First-principles data

## rhombohedral perovskite LaGaO₃, point defect Al_Ga, 1 in 8
DD-RSH-CAM results
theoretical largest eigenvalue gap in the neighborhood of the Fermi level: 6.968 eV
theoretical ε(lowest unoccupied) − ε(highest occupied): 6.968 eV
expt.: undoped LaGaO3 (Pnma): band gap 4.4 eV

## Ti₂VO₅ (space group C2/c), neutral point defect Oᵢ, 32-atom cell
r2SCAN results
theoretical largest eigenvalue gap in the neighborhood of the Fermi level: 0.249 eV

## W₂O₃I₄ (space group P1̄), point defect Se_I (site 3 of 3), 1 in 16
optPBE-vdW results
remark: doubtful: the moment doesn't fit the electron count, so bands are partly filled on this k-mesh
theoretical largest eigenvalue gap in the neighborhood of the Fermi level: 0.210 eV
theoretical ε(lowest unoccupied) − ε(highest occupied): 0.000 eV

## LiLa2FeO6 (space group R-3), Bi substituting for Li, 1 in 4
mBEEF results
remark: not the ground state
theoretical largest eigenvalue gap in the neighborhood of the Fermi level: 0.514 eV
theoretical ε(lowest unoccupied) − ε(highest occupied): 0.000 eV

## Zn₂SiO₄ phase II, point defect Mg_Zn, 1 in 8
HSE06 results
theoretical largest eigenvalue gap in the neighborhood of the Fermi level: 4.796 eV
theoretical ε(lowest unoccupied) − ε(highest occupied): 4.796 eV
expt.: undoped Zn2SiO4 (willemite, R-3): band gap 5.4 eV

## Rb₁₂Zn₆PTe₁₁ (space group P1)
HSE06 results
theoretical largest eigenvalue gap in the neighborhood of the Fermi level: 1.364 eV
theoretical ε(lowest unoccupied) − ε(highest occupied): 1.324 eV
largest atomic spin magnetic moment: 0.466 μB

## triclinic CaSi₂O₅
HISS results
theoretical largest eigenvalue gap in the neighborhood of the Fermi level: 8.066 eV
theoretical ε(lowest unoccupied) − ε(highest occupied): 8.066 eV

## CsB₃H₈ (space group Cmcm)
r2SCAN+rVV10 results
theoretical largest eigenvalue gap in the neighborhood of the Fermi level: 6.350 eV
theoretical ε(lowest unoccupied) − ε(highest occupied): 6.350 eV

## LiBa₄Ta₃O₁₂ (space group Im3̄m), neutral point defect Va_O (6-fold site), 40-atom cell
DD-PBE0 results
theoretical largest eigenvalue gap in the neighborhood of the Fermi level: 2.237 eV
theoretical ε(lowest unoccupied) − ε(highest occupied): 1.665 eV

## SiS, neutral point defect Va_S in a sheet, 48-atom cell
HSEsol results
theoretical largest eigenvalue gap in the neighborhood of the Fermi level: 0.971 eV
theoretical ε(lowest unoccupied) − ε(highest occupied): 0.971 eV

## Tl₃PO₄ (space group P6₃), point defect As_P, 1 in 4
HISS results
theoretical largest eigenvalue gap in the neighborhood of the Fermi level: 3.828 eV
theoretical ε(lowest unoccupied) − ε(highest occupied): 3.828 eV

## InAl₃As₃Sb (space group C2), neutral point defect Va_As (next to 2 Al and 2 In), 48-atom cell
HSE06 results
remark: doubtful
theoretical largest eigenvalue gap in the neighborhood of the Fermi level: 0.513 eV